Computed values

Within optB88-vdW, Al3Sb2Bi (space group I-4m2) is found to have a mh* (harmonic average over directions) of 0.097 m₀, a shear modulus (VRH average) of 26.67 GPa, a VRH-averaged elastic modulus E of 67.00 GPa, an elastic stiffness c11 of 86.34 GPa and an elastic stiffness c12 of 17.66 GPa.
Re2MoTi (space group Fm-3m) (-3% biaxial strain in the (110) plane) was studied in DFT (PBE), where its mean density of states in a window of roughly ±0.2 eV centred on EF equals 0.394 states/eV per atom, its mean magnitude of the group velocity on the Fermi surface equals 4.151 10⁵ m/s, its E_strained − E_unstrained equals 46.14 meV/atom and its direction-averaged in-plane stress σip (positive for tension) equals -17.00 GPa.
MnTi2ZrO6 (space group R3) was studied in PET-OMat-S (machine-learned potential) (remark: without LO-TO splitting), where its highest phonon wavenumber at q = 0 (without LO–TO splitting) equals 518 cm^-1.
CdMg2O3 (space group Immm) (-1.5% biaxial strain in the (001) plane) was studied in PET-OMat-S+D3(BJ) (machine-learned potential), where its average volume per atom equals 11 Å³/atom.
Within DFT (r2SCAN), chalcopyrite ZnSnAs2 (space group I-42d) is found to have a calculated band gap of 0.4 eV. When it is measured, the band gap is 0.7 eV (polycrystal, thermal gap from Arrhenius slope of high-temperature conductivity).
Within DFT (LDA), Pt3S4Se2 (space group P-3m1) (+3% biaxial strain in the (0001) plane) (remark: doubtful: it includes the strain energy of another functional's geometry) is found to have an E_strained − E_unstrained of 49.79 meV/atom.
Within PET-OMat-S (machine-learned potential), Ga2S3 (space group P61) (at 2 GPa) is found to have an average volume per atom of 21 Å³/atom. In experiments on Ga2S3 (Cc) at ambient pressure, the volume is 21.34 Å³/atom (294 K, diffraction).
Within PBE+D4, Cu9LaMg2 (space group P63/mmc) is found to have a mean density of states in a window of roughly ±0.4 eV centred on EF of 0.403 states/eV per atom.
scandium sesquioxide (Sc2O3) (space group R-3c) (on the lattice of In2O3) was studied in DFT (PBEsol), where its mean nearest-neighbour distance equals 2.133 Å and its mean distance between the scandium site and the 6 closest atoms equals 2.186 Å.
Within DFT (PBEsol), SrCaNF (space group R3m) (+1% biaxial strain in the (0001) plane) is found to have a lattice constant a of 3.655 Å, a cell parameter along the c axis of 17.66 Å, a density ρ of 3.918 g/cm3, a mean nearest-neighbour distance of 2.510 Å, a shortest center-to-vertex distance in the F coordination polyhedron of 2.653 Å and a maximum first-shell F–neighbour separation r_max of 2.697 Å.
InAlPAs (space group Pm) (+3% uniaxial strain along [010]) was studied in rev-vdW-DF2, where its calculated Eg^dir equals 0.881 eV.
Within DFT (r2SCAN), ThNi2Ge2 (space group I4/mmm) (+0.75% biaxial strain in the (001) plane) (remark: without LO-TO splitting) is found to have a highest phonon wavenumber at q = 0 (without LO–TO splitting) of 244 cm^-1.
Within DFT (PBE), B2Al2N3P (space group Pmm2) is found to have a mean density of states in a window of roughly ±0.2 eV centred on EF of 0.171 states/eV per atom.
Within hybrid DFT (HSE06), a nanosheet of BiSbCl6 is found to have a calculated Eg^dir of 3.764 eV.
Pb2ZrHfO6 (space group Cm) was studied in GW (G0W0 from PBE), where its calculated band gap equals 3.5 eV.
Within DFT (r2SCAN), CdAu2Y (space group Fm-3m) is found to have a mean density of states in a window of roughly ±0.2 eV centred on EF of 0.500 states/eV per atom and a mean magnitude of the group velocity on the Fermi surface of 7.766 10⁵ m/s.